PdO2 (palladium oxide) (P63mc, hexagonal), under biaxial strain of +0.5% in the (0001) plane
functional: r2SCAN+D3(BJ)
V/N: 11.4 Å³ per atom

Ti4ZnCoN2 (Amm2), +2.4% biaxial strain in the (010) plane
functional: PBEsol
electronic density of states near the Fermi level (within about 0.2 eV): 0.644 states/eV per atom
strain energy: 16.92 meV/atom
mean in-plane stress σ∥ (positive = tensile): 9.181 GPa

RbSnP (rubidium tin phosphide) (P3m1, trigonal)
functional: PBEsol
mh* (harmonic average over directions): 0.351 m₀
VRH shear modulus G: 16.98 GPa
VRH Young's modulus: 42.83 GPa
elastic stiffness constant C11: 64.84 GPa
elastic stiffness constant C12: 17.57 GPa

Pd3In2Ge (palladium indium germanide) (P6/mmm, hexagonal)
functional: PBEsol+DMFT
largest local d moment surviving at long times in the paramagnet: 0.018 Bohr magnetons
largest instantaneous d-shell magnetic moment: 0.716 Bohr magnetons
quasiparticle mass enhancement: 1.023

Na2Se4SiZn (I-4, tetragonal)
functional: rSCAN
remark: doubtful: it includes the strain energy of another functional's geometry
formation energy per atom: -0.95 eV per atom

NbHfTaC3 (niobium hafnium tantalum carbide) (Imm2, orthorhombic), using the VHfTaC3 cell parameters
functional: r2SCAN
intrinsic resistivity at 300 K: 15.4 uOhm cm

WRu intermetallic (Pmma, orthorhombic)
functional: RPA@r2SCAN
remark: doubtful: it includes the strain energy of another functional's geometry
formation energy per atom: 0.09 eV per atom

CrB-type CaSi, ε_[100] = -3%, uniaxial
functional: LDA
V/N: 21.9 Å³ per atom
lab value: unstrained CaSi (Cmcm): volume 24.22 Å³/atom (diffraction)

Bi2PS3Sc6 (C2/m, monoclinic)
functional: WC
electronic density of states near the Fermi level (within about 0.4 eV): 0.454 states/eV per atom

Y3NiAl3Ge2 (yttrium nickel aluminum germanide) (P-62m, hexagonal)
functional: HSE06
remark: doubtful: it includes the strain energy of another functional's geometry
formation energy per atom: -0.84 eV per atom

chalcopyrite AgGaS2
functional: HSE06
V/N: 21.7 Å³ per atom
lab value: volume 21.30 Å³/atom (diffraction)

In2AlGaB2As6 (P1)
functional: HSE06
calculated minimum direct band gap: 1.122 eV

Li3AlGa2O6 (C2/m)
functional: r2SCAN
lowest zone-center optical phonon frequency (negative if imaginary): 161.5 cm^-1
ε∞ (isotropic average): 3.277
directionally averaged long-wavelength refractive index: 1.810

ordered In0.8Al0.2P (R3m, rhombohedral)
functional: PBEsol
mh* (harmonic average over directions): 0.173 m₀
VRH shear modulus G: 34.26 GPa
VRH Young's modulus: 88.39 GPa
elastic stiffness constant C11: 122.6 GPa
elastic stiffness constant C12: 47.33 GPa

La2YAlO6 (lanthanum yttrium aluminum oxide) (R-3, rhombohedral)
functional: r2SCAN
incompressibility: 161 GPa

BaSrSn2N4 (I-4)
functional: RPA@r2SCAN
formation energy per atom: -0.43 eV per atom

ordered BaSe0.25Te0.75 (Cmmm, orthorhombic), under biaxial strain of -0.8% in the (001) plane
functional: HSE06
calculated bandgap: 2.38 eV

ordered K0.5Cs0.5AlSi (P4mm, tetragonal)
functional: r2SCAN+rVV10
remark: doubtful: it includes the strain energy of another functional's geometry
formation energy per atom: -0.13 eV per atom

Ra3BaO4 (radium barium oxide) (Cmmm, orthorhombic)
functional: r2SCAN+D4
formation energy per atom: -2.63 eV per atom

NiZn8 intermetallic (I4/mmm, tetragonal)
functional: SOGGA
electronic density of states near the Fermi level (within about 0.2 eV): 0.261 states/eV per atom

CuAgAl2O4 (P-3m1), 2 + 2 superlattice
functional: PBEsol
V/N: 10.4 Å³ per atom

AgAuTe2 (silver gold telluride) (P3m1, trigonal)
functional: HSE06
lowest zone-center optical phonon frequency (negative if imaginary): 32.36 cm^-1

CsRbAu2O4 (Amm2)
functional: HSE06
calculated minimum direct band gap: 3.788 eV

BaCO3 (R3m, rhombohedral), under biaxial strain of +1% in the (0001) plane, other dimensions fixed
functional: HSEsol
calculated bandgap: 6.31 eV